Simulation summary

DFT (PBEsol) predicts that orthorhombic BaPbZr2O6 (#25) (uniaxial [010] strain of -0.5%) has a theoretical smallest direct gap of 3.551 eV.
HSE06@PBE predicts that monoclinic KNaH4N2 (#6) (pressure: 3 GPa) has a theoretical smallest direct gap of 3.805 eV.
DFT-LDA predicts that orthorhombic Na4Mg2SeS3 (#42) (uniaxial [010] strain of +4.5%) has a theoretical smallest direct gap of 2.282 eV.
r2SCAN meta-GGA predicts that monoclinic NaYC2O6 (#5) (uniaxial [100] strain of -0.8%) has a theoretical smallest direct gap of 5.330 eV.
PBE0 gives tetragonal In5GaN6 (#115) a theoretical smallest direct gap of 1.438 eV.
PBE0 gives tetragonal Ce2SnSiO8 (#119) (+1% isotropic strain within the (110) plane) a theoretical smallest direct gap of 3.655 eV.
MS2 predicts that In5AlAs6 (P-4m2) (at 6 GPa) has a theoretical smallest direct gap of 0.716 eV.
DFT (PBEsol) predicts that ZrSiO4 (P321) has a theoretical smallest direct gap of 4.721 eV.
PBE0@PBE gives rhombohedral CsBrF6 (#148) (uniaxial [0001] strain of -2.25%) a theoretical smallest direct gap of 6.139 eV.
DFT (PBE) predicts that rhombohedral Cd3ZnSeTe3 (#160) has a theoretical smallest direct gap of 0.356 eV.
DFT (PBE) gives monoclinic MgZnO2 (#6) a theoretical smallest direct gap of 1.871 eV. Experiment gives MgZnO2 (alloy, P63mc) a band gap of 4.5 eV (film).
HSE06 hybrid DFT predicts that trigonal MoSeS (#164) (+1.2% isotropic strain within the (0001) plane) has a theoretical smallest direct gap of 2.028 eV.
GW (G₀W₀@PBE) predicts that orthorhombic HfGeO4 (#65) has a theoretical smallest direct gap of 3.368 eV.
RPBE gives CuBiS2 (Pnma) (+3.6% biaxial strain in the (001) plane, other dimensions held) a theoretical smallest direct gap of 0.633 eV. As measured, unstrained CuBiS2 (Pnma) has a band gap of 1.65 eV (approximate value).
HSE06@PBE gives hexagonal LiBaBi (#189) (uniaxial [0001] strain of +2%) a theoretical smallest direct gap of 1.122 eV.
PBEsol0 predicts that LiNbO3-type LiTaO3 (+2.4% biaxial (0001) strain at constant perpendicular cell length) has a theoretical smallest direct gap of 5.923 eV. Experimentally, unstrained LiTaO3 (R3c) has a smallest direct gap of 4.9 eV (298 K).